Bi3O2(AsO4)2 (P-1): calculated and measured properties

Volume
- calculated, r²SCAN: 13.98 Å³/atom
- measured: 14.34 Å³/atom (diffraction)